- V2BaO6 in C2/m: PBEsol formation energy -2.65 eV/atom; vs observed: V2BaO6 (C222): formation enthalpy -2280 kJ/mol, or -2.63 eV/atom (298 K, thermochemical tables)